YAuTe2 (space group P-3m1) | PBEsol (remark: without LO-TO splitting) | top zone-centre optical mode: 165 cm-1
Ni₆ZnPb (space group P6̄m2) | AM05 | net spin moment: 0.12 μB/atom
Ca₄Mn₃Zn (space group Pmm2) | AM05 | ΔEf: 0.52 eV/atom
In5AlP5As (space group P3m1) | GFN1-xTB (tight binding) | mean atomic volume: 25.8 Å^3/atom
Zn₃Hg₂STe₄ (space group R3m) | r2SCAN | ΔEf: -0.39 eV/atom
CsYbSe₂ (space group P6₃/mmc) | HSE06 | effective mass of electrons: 0.44 m_0
In₂Ga₂Al₃As₇ (space group R3m) | GFN1-xTB (tight binding) | mean atomic volume: 23.3 Å^3/atom
Sr₂ScTaO₆ (space group P4/mmm), +0.5% uniaxial strain along [001] | PBEsol | theoretical smallest direct gap: 1.489 eV
AgCu (space group R3̄m) | MEAM (force field) | C44: 68.77 GPa | Poisson's ratio (Voigt–Reuss–Hill average): 0.348 | polycrystalline longitudinal sound velocity: 4.457 km/s | speed of sound (shear waves, polycrystal): 2.152 km/s | Debye temperature from elastic constants: 293.9 K
Cu₃AsS₃Se (space group Cm), -0.75% biaxial strain in the (010) plane | r2SCAN | DOS within ~0.2 eV of EF: 0.103 states/eV per atom | energy difference ΔE with respect to the unstrained lattice: 1.105 meV atom⁻¹ | average in-plane stress (tensile positive): -1.076 GPa
PbCdSn₂Te₄ (space group P2/m) | r2SCAN | ΔEf: -0.35 eV/atom
Hf₃Ti₃Ni₄Zn₂ (space group I4mm), I4mm order with 44% unlike pairs | r2SCAN | mass density: 9.526 g/cm³ | mean nearest-neighbour distance: 2.651 Å | a: 4.229 Å | c-axis lattice parameter: 20.36 Å
Hf3TiFe4 (space group P4/mmm) | r2SCAN | minimum optical phonon frequency ω_min at the Γ point (imaginary modes negative): 63.15 cm-1
Ti₇CoCu₈ (space group Pmm2), -3% uniaxial strain along [001] | r2SCAN | DOS within ~0.4 eV of EF: 0.630 states/eV per atom | energy difference ΔE with respect to the unstrained lattice: 4.401 meV atom⁻¹ | applied uniaxial stress (σ > 0 for tension): -3.405 GPa
TiSn₃S₈ (space group R3̄m) | mBJ | theoretical bandgap energy: 1.32 eV
TiNbMo₅ (space group Fmm2), +0.5% uniaxial strain along [010] | r2SCAN | first-shell Ti bond distance (max.): 3.300 Å | average transverse strain: -0.159 %
BaAl₄ (space group I4/mmm), +0.75% biaxial strain in the (001) plane | PBEsol | mean atomic volume: 23.1 Å^3/atom
Ru₂Ir₉Co (space group P4/mmm), +2.4% biaxial strain in the (001) plane | LDA (VWN) | DOS within ~0.4 eV of EF: 1.070 states/eV per atom | spin polarization ratio near the Fermi energy: 0.03 %
In₂Ga₃Al₃N₈ (space group P3m1) | r2SCAN | effective mass of electrons: 0.20 m_0
Hg₂MgO₃ (space group Cmc2₁) | SevenNet-l3i5 (machine-learned potential) (remark: without LO-TO splitting) | top zone-centre optical mode: 498 cm-1
Ag₂VPO₆ (space group C2/m) | HSE06 | mean atomic volume: 12.6 Å^3/atom [experiment: volume 12.33 Å³/atom (diffraction)]
bismuth trisulfide (space group P2₁/c) | r2SCAN | theoretical smallest direct gap: 0.865 eV [experiment: Bi2S3 (Pnma): smallest direct gap 1.7 eV (electrodeposited film)]
tetragonal SrCuO₂, at 4 GPa | OFR2 | theoretical bandgap energy: 0.00 eV [experiment: SrCuO2 (phase not stated) at ambient pressure: optical gap 1.8 eV (charge-transfer gap)]
CdPd₅AlGa (space group I4mm) | MS0 | ΔEf: -0.67 eV/atom